HSE06@PBE run on SnGeSb4Se8 in Cm finished: calculated energy gap = 0.4 eV
PBE+D3(BJ) run on MgSn2ZnO4 in P4/nmm, tetragonal finished: calculated energy gap = 1.4 eV
HSE06@PBE run on Te3MoO12 in Im-3m, cubic finished: calculated energy gap = 2.0 eV
PBE+D3(BJ) run on ZnSnO2 in P4mm, tetragonal finished: calculated energy gap = 1.5 eV
DFT (PBE) run on hcp Y in P6_3/mmc, hexagonal, pressure: 3 GPa finished: calculated energy gap = 0.0 eV; vs measured: Y (α, P63/mmc) at ambient pressure: band gap = 0 eV (a metal, no gap)
HSE06@PBE run on CuPt-ordered Ga0.5Al0.5As in R3m, rhombohedral finished: calculated energy gap = 1.4 eV
PBE+D3(BJ) run on InGaAlSb3 in Cc finished: calculated energy gap = 0.4 eV
r2SCAN meta-GGA run on CsSb2Se4 in P-1, triclinic, +2% (001) biaxial strain finished: calculated energy gap = 1.2 eV
DFT (PBE) run on Ba2SrTi3O9 in Cmmm, orthorhombic, +1% biaxial strain parallel to (001), zero out-of-plane strain finished: calculated energy gap = 1.7 eV
HSEsol run on GaScBN3 in P3m1, trigonal, at the lattice parameters of GaAlBN3 finished: calculated energy gap = 3.9 eV
GW (G₀W₀@PBEsol) run on wurtzite GaP in P6_3mc, hexagonal finished: calculated energy gap = 2.1 eV; vs measured: GaP (P63mc): band gap = 2.19 eV (nanostructure, film, 10 K, photoluminescence excitation)
HSE06@PBE run on ordered Cd0.5Zn0.5S in P3m1, trigonal, +2% biaxial strain parallel to (0001), zero out-of-plane strain finished: calculated energy gap = 2.4 eV
GW (G₀W₀@PBE) run on HfTiZr2O8 in P-42m, tetragonal, uniaxial strain ∥ [001]: -1.5% finished: calculated energy gap = 5.2 eV
PW91 run on WTi2VO8 in Pmmm, orthorhombic finished: calculated energy gap = 0.0 eV
DFT (PBEsol) run on LaNbO4 in P-4m2, tetragonal finished: calculated energy gap = 1.4 eV; vs measured: LaNbO4 (monoclinic fergusonite, C2/c): band gap = 4.35 eV (powder, UV-vis diffuse reflectance)
HSE06 hybrid DFT run on Sc2BiO4Br in P4/mmm, tetragonal finished: calculated energy gap = 3.5 eV